Simulation summary

Task: estimate the r2SCAN+rVV10 result for hexagonal CuTa2NbSe6 (No. 182) (NSP calculation).
Answer: formation enthalpy -0.9 eV/atom

Task: estimate the r2SCAN+rVV10 result for monoclinic potassium tetrachlorochromate(II) (No. 12).
Answer: formation enthalpy -1.9 eV/atom
In the lab, K2CrCl4 (phase not stated) shows a formation enthalpy of -303.6 kcal/mol.

Task: estimate the r2SCAN+U result for hexagonal MnWCl5 (No. 174).
Answer: computed minimum direct energy gap 4.11 eV

Q: What does r2SCAN give for MnPtBe (Cmcm)?
A: The formation enthalpy is -0.6 eV/atom.

Q: What does r2SCAN give for orthorhombic ZnMn2Se3 (No. 44)?
A: The formation enthalpy is -0.9 eV/atom.

Task: estimate the r2SCAN result for monoclinic Ta6Ni7Ir2Pt5 (No. 8).
Answer: compression modulus 260 GPa

Q: What does r2SCAN give for rhombohedral LiV3O6 (No. 146)?
A: The theoretical density is 4.45 g/cc, the energy relative to competing phases is 34 meV atom⁻¹, the atomization energy per atom is 5.87 eV/atom and the Fermi-level density of states is 0.47 per eV per atom.

Task: estimate the PBE result for tetragonal rubidium pentafluoroaluminate (No. 123).
Answer: computed minimum direct energy gap 6.11 eV

Task: estimate the r2SCAN result for Y12Fe2Cu2Ag3 (Immm).
Answer: theoretical density 5.57 g/cc, atomization energy per atom 4.04 eV/atom and Fermi-level density of states 0.714 per eV per atom

Task: estimate the HSEsol result for BaAg2SnSe4 (I222).
Answer: formation enthalpy -0.9 eV/atom

Q: What does PBE give for orthorhombic TaIr (No. 51)?
A: The volume per atom is 16 Å³/atom.
When TaIr (Pmma) is measured, the volume is 15.47 Å³/atom (diffraction).

Task: estimate the r2SCAN+rVV10 result for cubic Na3TlCl4 (No. 221).
Answer: formation enthalpy -1.8 eV/atom

Task: estimate the PBE result for tetragonal HfNbMo (No. 91).
Answer: formation enthalpy -0.1 eV/atom

Q: What does PBEsol give for La4I9Br3 (P1)?
A: The theoretical density is 5.57 g/cc.

Q: What does r2SCAN+U give for rhombohedral Mn5TeO8 (No. 166)?
A: The theoretical density is 5.03 g/cc and the energy relative to competing phases is 81 meV atom⁻¹.

Task: estimate the HSE06+D3 result for rhombohedral lutetium(III) iodide (No. 148).
Answer: formation enthalpy -1.5 eV/atom
When LuI3 (R-3) is measured, the formation enthalpy is -548 kJ/mol (298 K).

Task: estimate the DD-r2SCANH with spin-orbit coupling result for zinc-blende CdTe (F-43m).
Answer: computed E_gap 1.6 eV
In experiments on it, the band gap is 1.5 eV (zinc blende).

Q: What does r2SCAN+rVV10 give for NbNI (R-3m)?
A: The formation enthalpy is -0.9 eV/atom.

Q: What does r2SCAN+U give for tetragonal RbTiF5 (No. 123)?
A: The volume per atom is 18 Å³/atom.

Task: estimate the r2SCAN result for monoclinic NaCaScO3 (No. 12).
Answer: theoretical density 3.56 g/cc, energy relative to competing phases 26 meV atom⁻¹ and atomization energy per atom 5.74 eV/atom

Q: What does r2SCAN give for LaMnAl (Amm2)?
A: The largest atomic magnetic moment is 4.17 μB, the volume magnetization μ0M is 0.17 T, the absolute value of the spin polarization at EF is 17 % and the energy advantage of parallel spin alignment over the best alternative arrangement is -128 meV per magnetic atom.

Q: What does HSEsol give for orthorhombic Rb2AgCl3 (No. 62)?
A: The volume per atom is 30 Å³/atom.

Q: What does r2SCAN give for orthorhombic BaSc2OF6 (No. 63)?
A: The compression modulus is 101 GPa.

Q: What does HSE06 give for zabuyelite (lithium carbonate)?
A: The computed minimum direct energy gap is 7.33 eV.
As measured, it has an optical gap of 7.5 eV (roughly, between 7.1 and 7.6 eV by the onset's assumed shape, at 295 K, by reflection electron energy loss spectroscopy).